Simulation summary

Cs2ThCl6 (Fm-3m) / r²SCAN / bulk elastic modulus 10 GPa
Zr4GaSi (I422) / GGA-PBEsol / bulk elastic modulus 124 GPa
Tl3MnCl5 (I4/mcm) / r²SCAN / bulk elastic modulus 20 GPa
TeAsCl (P3m1) / PBEsol+D3(BJ) / bulk elastic modulus 42 GPa
CsAgC2 (P42/mmc) / PET-OMat-S+D3(BJ) (machine-learned potential) / bulk elastic modulus 22 GPa
Cs2Rb2HgSb2 (R-3m), in the Cs2K2HgSb2 lattice / PET-MAD-S 1.6 (machine-learned potential) / bulk elastic modulus 12 GPa
Pd2AuSn (P4/mmm) / HSEsol (remark: doubtful: it relaxed to a cell whose proportions differ from the given one's by over 8%) / bulk elastic modulus 169 GPa
C4H4Cl2HgN2 (C2/c) / r²SCAN+D3(BJ) / bulk elastic modulus 17 GPa
LaYMn4Si4 (Cmmm) / GGA-PBEsol / bulk elastic modulus 132 GPa
MoNi3 (Pm-3n) / HSE / bulk elastic modulus 253 GPa
TiVO4 (Pmmm) / MACE-MPA-0 (machine-learned potential) / bulk elastic modulus 192 GPa
LuHOSe (P21/m) / GGA-PBEsol / bulk elastic modulus 71 GPa
Ti4MnMoNi2 (P4/mmm) / r²SCAN / bulk elastic modulus 176 GPa
GaAl4P4Bi (R3m) / PET-OMAD-S (machine-learned potential) / bulk elastic modulus 71 GPa
La3Te4 (R-3m) / rVV10 / bulk elastic modulus 30 GPa [experimental value: La3Te4 (I-43d): bulk modulus = 50 GPa (experimental value quoted in Table 1)]
Zn3Mn3Se2Te4 (P3m1) / SevenNet-0 (machine-learned potential) / bulk elastic modulus 43 GPa